AlB2-type calcium disilicide in No. 191 by HISS (remark: without LO-TO splitting) -> ω_max(Γ) 482 cm⁻¹; vs observed: CaSi2 (layered Zintl phase, R-3m): highest zone-centre phonon = 415 cm⁻¹ (powder, Raman spectroscopy)
Sc2TiRh3 in Cmmm by PBEsol (remark: without LO-TO splitting) -> ω_max(Γ) 262 cm⁻¹
Cu₂MnSiSe₄ in No. 121 by r²SCAN -> mean atomic volume 21.6 Å3/atom
Ti₃In₂Al in No. 123 by rev-vdW-DF2 -> calculated band gap 0.00 eV